GW (G0W0@r2SCAN) predicts that tetragonal ordered CaHf0.5Ti0.5O3 [#87] (+2.4% uniaxial strain along [100], other dimensions held) has a calculated lowest direct bandgap of 4.774 eV.
HSEsol gives trigonal ordered W0.75Mo0.25S1.75Te0.25 [#156] a calculated lowest direct bandgap of 1.321 eV.
HSE03 gives monoclinic GaAlZnSe2Te2 [#5] a calculated lowest direct bandgap of 2.028 eV.
GW (G0W0@HSE06) predicts that monoclinic SbP3Se6 [#11] has a calculated lowest direct bandgap of 0.881 eV.
DFT (r2SCAN) gives Pb2SnO4 [I4/mmm] (on the lattice of Ba2SnO4) a calculated lowest direct bandgap of 2.537 eV.
hybrid DFT (HSE06) gives tetragonal ordered Mg0.5Zn0.5Ge0.5Si0.5As2 [#82] (-1.2% uniaxial strain along [110]) a calculated lowest direct bandgap of 1.794 eV, an E(ε) − E(0) of 1.026 meV atom⁻¹ and a σ_uniaxial (tensile > 0) of -1.146 GPa.
rev-vdW-DF2 predicts that monoclinic HfCl4 [#13] has a calculated lowest direct bandgap of 3.887 eV.
DFT (PBEsol) gives perovskite BiSrO3 (+1.5% biaxial strain in the (010) plane) a calculated lowest direct bandgap of 1.065 eV.
AM05 gives Pb4GeS5 [I4] (-2.4% biaxial strain in the (001) plane, other dimensions held) a calculated lowest direct bandgap of 0.567 eV.
r2SCANh gives rhombohedral SnAg3F7 [#160] a calculated lowest direct bandgap of 2.184 eV and a median energy of optical transitions of 10.92 eV.
r2SCAN+D3(BJ) gives C2H4N2O2 [P21/c] a calculated lowest direct bandgap of 3.874 eV.
r2SCANh gives rhombohedral TlIBr6 [#166] a calculated lowest direct bandgap of 2.081 eV.
HSE06+D3 predicts that monoclinic AsOF [#9] has a calculated lowest direct bandgap of 5.641 eV and an orientationally averaged effective hole mass (harmonic average) of 1.630 m0.
Experimentally, MgZn3Te4 (alloy, F-43m) has a band gap of 2.4 eV (UV-vis-NIR transmittance). r2SCAN+SOC predicts that MgZn3Te4 [P-43m] has a calculated lowest direct bandgap of 1.618 eV.
DD-r2SCANH predicts that monoclinic K3AsP2 [#15] has a calculated lowest direct bandgap of 1.494 eV.
hybrid DFT (HSE06) predicts that orthorhombic SnK2As2 [#72] (-0.8% uniaxial strain along [010]) has a calculated lowest direct bandgap of 1.791 eV, an E(ε) − E(0) of 0.181 meV atom⁻¹ and a σ_uniaxial (tensile > 0) of -0.200 GPa.
As measured, Ar (Fm-3m) at ambient pressure has a band gap of 14.2 eV (exciton series limit in absorption and reflection). HISS predicts that bcc Ar [#229] (at 2 GPa) has a calculated lowest direct bandgap of 11.50 eV.
hybrid DFT (HSE06) predicts that ZnHfO3 [R-3] has a calculated lowest direct bandgap of 6.033 eV.
As measured, InCuSr2O3S (P4/nmm) has a band gap of 2.29 eV (powder, diffuse reflectance). hybrid DFT (HSE06) gives tetragonal InCuSr2O3S [#129] a calculated lowest direct bandgap of 2.007 eV and a median energy of optical transitions of 8.165 eV.
DD-PBE0 predicts that orthorhombic NbLa3O7 [#63] has a calculated lowest direct bandgap of 4.889 eV.
GW (G0W0@HSE06) predicts that orthorhombic GeSi5 [#21] (+1.5% biaxial strain in the (001) plane) has a calculated lowest direct bandgap of 1.069 eV.
B1WC gives trigonal RhCaO6Br [#149] (+2.4% biaxial strain in the (0001) plane, other dimensions held) a calculated lowest direct bandgap of 2.461 eV.
SCAN0 predicts that trigonal CoZnKH6 [#149] (at 5 GPa) has a calculated lowest direct bandgap of 5.537 eV.
optB88-vdW gives KRbSe2O8F2 [P1] (-3% biaxial strain in the (010) plane, other dimensions held) a calculated lowest direct bandgap of 2.865 eV.